L12 TiPd3 (Pm-3m, cubic), +1.2% (111) biaxial strain / HSE06 hybrid DFT / volume per atom: 14.9 Å^3/atom; vs lab value: unstrained TiPd3 (Pm-3m): volume = 13.94 Å³/atom (diffraction)
hexagonal NbVRh6 (P-6m2, hexagonal) / GGA-PBEsol / volume per atom: 13.7 Å^3/atom